DFT results

When Ni4NbTi in F-43m is calculated with MACE-MPA-0 (machine-learned potential), the average volume per atom is 13 A^3/atom.
When InGaZnO4 (indium gallium zinc oxide) in R3m is calculated with GGA-PBE, the effective mass of electrons is 0.20 m_e. In experiments on InGaZnO4 (amorphous), the electron mass is 0.34 m_e.
When NbTi2Mo3N6 in P3m1 is calculated with BLYP (remark: doubtful: it includes the strain energy of another functional's geometry), the formation energy from the elements is -0.7 eV/atom.
When ordered CoSi0.5Ge0.5 in P4/mmm (-2% uniaxial strain along [110]) is calculated with vdW-DF2, the average DOS within approximately ±0.2 eV of the Fermi level is 0.649 states/eV per atom, the mean Fermi speed is 3.593 10⁵ m/s, the degree of spin polarisation around E_F is -38.22 % and the maximum site-projected spin moment is 0.579 Bohr magnetons.
When VNb2TaO10 in Amm2 is calculated with r²SCAN, the calculated minimum direct energy gap is 2.314 eV.
When Fe (elemental iron) in I4/mmm (-0.5% biaxial strain in the (001) plane) is calculated with r²SCAN, the calculated band gap E_g is 0.0 eV. In experiments on unstrained Fe (Im-3m), the band gap is 0 eV (a metal, no gap).
When PtAgCuIn in Pmmm is calculated with LAK (remark: doubtful: it includes the strain energy of another functional's geometry), the formation energy from the elements is -0.1 eV/atom.
When Sn2NiCu5 in Pmm2 is calculated with SevenNet-0 (machine-learned potential), the bulk elastic modulus is 121 GPa.
We ran r²SCAN on Co2Si (dicobalt silicide) in P-62m (at 5 GPa) (remark: doubtful) and found that its average volume per atom is 11 A^3/atom. Measurements on Co2Si (Pnma) at ambient pressure find a volume of 10.89 Å³/atom (diffraction).
We ran GGA-PBE on AgRu in P-6m2 (on the lattice of CoAg) (remark: doubtful) and found that its magnetic moment per atom is 0.0 μB/atom.
We ran GGA-PBEsol on L12 Fe3Pt in Pm-3m (-1% uniaxial strain along [001]) and found that its density ρ is 12.22 g/cm³, its average nearest-neighbor distance is 2.586 Å, its shortest Pt–neighbor distance in the first coordination shell is 2.586 Å, its largest Pt–ligand distance in the first coordination shell is 2.605 Å and its average strain perpendicular to the loading direction is 0.466 %.
When WTiLi2O6 in R3 is calculated with GGA-PBEsol, the formation energy from the elements is -2.5 eV/atom.